{"formula": "GeSb2S2Te2", "sg": "R3m, #160", "case": "on the lattice of SnSb2S2Te2", "xc": "hybrid DFT (HSE06)", "remark": "doubtful: the step to a band edge, which was taken from another method's bands, may not hold here", "computed band gap [eV]": 0.21}
{"formula": "TiSiC2", "sg": "P3m1, #156", "xc": "DFT (r2SCAN)", "computed band gap [eV]": 1.44}
{"formula": "ordered Hf0.5Zr0.5O2", "sg": "I4_1/a, #88", "xc": "HSE06@PBE", "computed band gap [eV]": 6.29}
{"formula": "Be", "sg": "P6_3/mmc, #194", "case": "+1.6% biaxial strain in the (0001) plane, other dimensions held", "expt.": "unstrained Be (P63/mmc): band gap 0 eV (a metal, no gap)", "xc": "optB86b-vdW", "computed band gap [eV]": 0.00}
{"formula": "CuAu-ordered GaAs0.5P0.5", "sg": "P-4m2, #115", "expt.": "GaAs0.5P0.5 (alloy, F-43m): band gap 2.05 eV", "xc": "DFT (LDA)", "computed band gap [eV]": 1.11}
{"formula": "cerussite (PbCO3)", "case": "on the lattice of CaCO3", "expt.": "unstrained PbCO3 (Pnma): band gap 4.4 eV", "xc": "SCAN", "computed band gap [eV]": 3.07}
{"formula": "defect chalcopyrite CdGa2Te4", "xc": "PBE+D3(BJ)", "computed band gap [eV]": 1.12}
{"formula": "Ba3B2P4", "sg": "P2_12_12_1, #19", "xc": "PBE0@PBE", "computed band gap [eV]": 2.87}
{"formula": "ordered Hf0.5Ti0.5S2", "sg": "Cmmm, #65", "case": "+4.5% biaxial strain in the (001) plane", "xc": "WC", "computed band gap [eV]": 0.00}
{"formula": "ScAlN2", "sg": "P-6m2", "xc": "B3LYP", "computed band gap [eV]": 3.52}
{"formula": "1T-RhTe2", "sg": "P-3m1", "case": "+2.4% biaxial strain in the (0001) plane", "expt.": "unstrained RhTe2 (pyrite type, Pa-3): band gap 0 eV (a metal, no gap)", "xc": "DFT (PBEsol)", "computed band gap [eV]": 0.00}
{"formula": "w-AlN", "case": "+0.5% biaxial strain in the (0001) plane", "expt.": "unstrained AlN (2H, P63mc): band gap 6.2 eV (direct)", "xc": "GW (G0W0@PBE)", "computed band gap [eV]": 5.54}
{"formula": "La2YCu3O6", "sg": "C2/m", "case": "on the lattice of YIn2Cu3O6", "xc": "hybrid DFT (HSE06)", "computed band gap [eV]": 3.68}
{"formula": "ScCrH2", "sg": "Pmmm, #47", "case": "+2% uniaxial strain along [001]", "xc": "DFT (PBE)", "computed band gap [eV]": 0.00}
{"formula": "half-Heusler LiZnP", "case": "+1% uniaxial strain along [001]", "expt.": "unstrained LiZnP (F-43m): band gap 2.12 eV (95 K)", "xc": "HSE06@PBE", "computed band gap [eV]": 1.89}
{"formula": "GeSi2N4", "sg": "P21/m", "case": "+0.5% biaxial strain in the (100) plane", "xc": "PBE0@PBE", "computed band gap [eV]": 5.62}
{"formula": "In2GaP2As", "sg": "P3m1", "xc": "LAK", "computed band gap [eV]": 0.62}
{"formula": "GaAs", "sg": "F-43m, #216", "case": "on the lattice of GaP", "expt.": "unstrained GaAs (F-43m): band gap 1.42 eV (300 K, bulk)", "xc": "PBE0", "computed band gap [eV]": 2.58}
{"formula": "ZrTi2Ni2Si3", "sg": "Pm, #6", "xc": "LAK", "computed band gap [eV]": 0.00}
{"formula": "ScYAl2O6", "sg": "R32, #155", "xc": "DFT (PBE)", "computed band gap [eV]": 4.06}
{"formula": "AlNbRu6", "sg": "P4/mmm", "xc": "LAK", "computed band gap [eV]": 0.00}
{"formula": "Cd2PbSnS4", "sg": "Cmmm, #65", "case": "on the lattice of Hg2PbSnS4", "xc": "DFT (r2SCAN)", "computed band gap [eV]": 0.00}
{"formula": "ordered Hg0.5Zn0.5Te", "sg": "R3m, #160", "case": "+2.4% biaxial strain in the (0001) plane", "xc": "DFT (PBE)", "remark": "doubtful: so small a gap may close between the k-points", "computed band gap [eV]": 0.05}
{"formula": "cubic RbZnF3", "case": "+0.5% biaxial strain in the (111) plane", "xc": "DFT (PBE)", "computed band gap [eV]": 3.68}
{"formula": "IrNi2Si6", "sg": "I4/mmm", "case": "at 4.5 GPa", "xc": "DFT (PBEsol)", "computed band gap [eV]": 0.00}
{"formula": "Ba3ZrTi2Se9", "sg": "P4mm, #99", "case": "-1.2% biaxial strain in the (100) plane", "xc": "DFT (PBE)", "computed band gap [eV]": 0.00}
{"formula": "MgHg3Zn2S6", "sg": "P3m1, #156", "case": "on the lattice of CdHg3Zn2S6", "xc": "HSE06@PBE", "computed band gap [eV]": 1.17}
{"formula": "InBN2", "sg": "R3m", "case": "at 8 GPa", "xc": "HSE06@PBE", "computed band gap [eV]": 1.89}
{"formula": "ordered Bi2Se0.5Te2.5", "case": "ultrathin sheet, +3.6% uniaxial strain in its plane, at right angles to a shortest lattice vector", "xc": "HSE06@PBE", "computed band gap [eV]": 1.00}
{"formula": "rock-salt AgCl", "sg": "Fm-3m", "case": "-0.8% uniaxial strain along [001]", "expt.": "unstrained AgCl (Fm-3m): band gap 3.2 eV (298 K)", "xc": "GW (G0W0@PBE)", "computed band gap [eV]": 2.36}
{"formula": "Nowotny–Juza LiMgAs", "case": "-0.75% uniaxial strain along [001]", "xc": "GW (G0W0@PBE)", "computed band gap [eV]": 1.99}
{"formula": "B2 AgLa", "expt.": "band gap 0 eV (a metal, no gap)", "xc": "DFT (PBEsol)", "computed band gap [eV]": 0.00}